Computed values

V₂N (I4₁/amd)
functional: r2SCAN meta-GGA
density of states within about 0.2 eV of the Fermi energy: 0.875 states/eV per atom

Ca₂CoPdZn (Imm2)
functional: PET-OMat-S (machine-learned potential)
softest optical mode frequency at q = 0 (negative if unstable): 92.23 cm^-1

Pd₂Si₃ (P4̄c2)
functional: optB88-vdW
remark: doubtful: it includes the strain energy of another functional's geometry
ΔE_f: -0.05 eV/atom

B₄PAsSb₂ (Pmm2)
functional: PET-MAD-S 1.6 (machine-learned potential)
G_VRH: 105.9 GPa
E_Hill: 248.7 GPa
polycrystalline Poisson's ratio ν (Hill average): 0.174
theoretical Vickers hardness (H_v, empirical model): 15.99 GPa
longitudinal sound speed in the polycrystalline material: 7.076 km/s
shear sound speed (polycrystalline): 4.445 km/s

SnGeBi₄Se₈, two-dimensional structure, under an in-plane biaxial strain of +1%
functional: HSEsol
remark: doubtful
ionization potential: 6.08 eV

B11 TiCu
functional: HSE06 hybrid DFT
volume: 14.2 Å3/atom
measured: volume = 14.22 Å³/atom (diffraction)

RuZrVN₂ (R3m)
functional: GGA-PBEsol
density of states within about 0.2 eV of the Fermi energy: 0.802 states/eV per atom
spin polarisation in the vicinity of the Fermi level: 0.43 %
maximum local spin moment: 0.117 μ_B

Mg₄Zn₃CdSe₈ (C2), under uniaxial strain of +1.5% in the [001] direction
functional: HSE06 hybrid DFT
distance from Se to its farthest first-shell neighbor: 2.640 Å
strain averaged over the two transverse directions: -0.495 %

NiAuSb₄ (P4/mmm)
functional: DFT-LDA
density of states within about 0.2 eV of the Fermi energy: 0.391 states/eV per atom

B-Ta₂O₅, under biaxial strain of +1% in the (001) plane
functional: GW (G0W0 from r2SCAN)
calculated band gap: 4.62 eV
measured: unstrained Ta2O5 (phase not stated): band gap = 4.2 eV (300 K)

TaNb₂MoCo₈ (P3m1), external pressure of 2.5 GPa
functional: PET-OMat-S (machine-learned potential)
volume: 12.4 Å3/atom

Nb₂Mo₂CN₃ (P3m1), external pressure of 4.5 GPa
functional: revTPSS
density of states within about 0.2 eV of the Fermi energy: 0.371 states/eV per atom

GeWS₂Se₂ (C2/m)
functional: HSE06 hybrid DFT
remark: doubtful: it includes the strain energy of another functional's geometry
ΔE_f: -0.27 eV/atom

Sc₂Fe₂CSn₂ (C2/m), ↑↓↑↓ spin stacking of (010) planes
functional: r2SCAN meta-GGA
density of states within about 0.4 eV of the Fermi energy: 0.516 states/eV per atom
maximum local spin moment: 2.519 μ_B
total energy with respect to the ferromagnetically initialised solution: 165.3 meV per Fe atom

Ge₂Sn₂STe₃ (P4mm)
functional: r2SCAN meta-GGA
remark: doubtful: the gap is so narrow that the bands may be inverted
m_e*: 0.21 mₑ

Ni₂Se (Cmcm), under uniaxial strain of +2% in the [001] direction
functional: optB88-vdW
density of states within about 0.2 eV of the Fermi energy: 1.113 states/eV per atom